Q: What does HSEsol+SOC give for the LaBiO2Se(010) surface [P21/m] (8.1 Å thick) (remark: doubtful: it includes the strain energy of another functional's geometry)?
A: The surface energy is 0.6 J/m2.

Task: estimate the HSE06 result for Ga substituting for Zn in Cu2ZnSiS4 [Pmn21] (1 in 4).
Answer: calculated maximum bandgap in the neighbourhood of the Fermi energy 1.039 eV, calculated energy gap between occupied and unoccupied states 0.598 eV, M_tot per cell 1 Bohr magnetons and maximum local spin moment 0.259 Bohr magnetons
Measurements on undoped Cu2ZnSiS4 (orthorhombic, wurtzite-derived, Pmn21) find a band gap of 3.25 eV.

Task: estimate the PBEsol+DMFT result for TiAl7 [Fm-3m].
Answer: largest long-lived d-shell local moment in the paramagnetic state 0.264 Bohr magnetons and largest instantaneous d-shell moment m_inst 1.704 Bohr magnetons

Task: estimate the PBEsol result for Zn replacing In (site 8 of 8) in Mg2In4Ga [P1] (site fraction 1/16).
Answer: electronic density of states near the Fermi level (within about 0.4 eV) 0.410 states/eV per atom

Task: estimate the r²SCAN result for barium sulfate [Pnma].
Answer: mean atomic volume 15 A^3/atom
When it is measured, the volume is 14.45 Å³/atom (diffraction).

Q: What does LDA give for the Y2PtTe(11-20) surface [R3m] (12.4 Å thick)?
A: The calculated band gap is 0.0 eV.

Task: estimate the r²SCAN result for a neutral Zr-on-Hf antisite in HfZrRuRh [F-43m] (32-atom cell).
Answer: mean outward displacement of first-shell atoms from the defect site 0.020 Å and greatest distance moved by any host atom 0.032 Å

Q: What does WC give for a neutral missing Ge atom (site 1 of 2) in Ge2Si5 [I-4m2] (supercell size: 70 atoms, chemical potential limit: Ge-rich) (remark: doubtful: it includes the strain energy of another functional's geometry)?
A: The defect formation energy is 2.9 eV.

Q: What does r²SCAN give for MoPt8 [I4/mmm]?
A: The mean atomic volume is 15 A^3/atom.

Q: What does PBEsol give for CeU3B3C5 [Pmm2]?
A: The E_f is -0.4 eV per atom.

Q: What does HSE06 give for Ti replacing Hf in a sheet of hafnium disulfide (with 11.1% titanium)?
A: The IP is 7.0 eV.

Task: estimate the HSEsol result for AlB2-type HfB2 [P6/mmm].
Answer: electronic density of states near the Fermi level (within about 0.4 eV) 0.076 states/eV per atom

Task: estimate the PET-OMAD-S (machine-learned potential) result for Bi substituting for S in TaSnSSe3 [P3m1] (1 in 4) (remark: doubtful: it includes the strain energy of another functional's geometry).
Answer: ΔE_sub 2.2 eV

Q: What does r2SCAN+D3(BJ)-ATM give for the (10-10) surface of Y3PtIn3Sn2 [P-62m] (19.5 Å film)?
A: The electronic density of states near the Fermi level (within about 0.2 eV) is 0.383 states/eV per atom.

Q: What does PET-OMat-S (machine-learned potential) give for Ca2Ni2Zn [Immm]?
A: The lowest zone-centre optic mode frequency (negative when imaginary) is 116.6 cm-1.

Task: estimate the r²SCAN result for the Pt2Ni3Al5(110) surface [P2/m] (10.9 Å thick).
Answer: surface energy 1.9 J/m2